DFT results

Formula, Space group, Case, Theory, Result, observed
Ti2NbC2Si, P-6m2, -, DFT (LDA), energy of formation -0.84 eV per atom, -
RuLaBa2O6, R-3, at a pressure of 5 GPa, MACE-MPA-0 (machine-learned potential), volume 15.5 Å³ per atom, RuLaBa2O6 (P-1) at ambient pressure: volume = 15.59 Å³/atom (diffraction)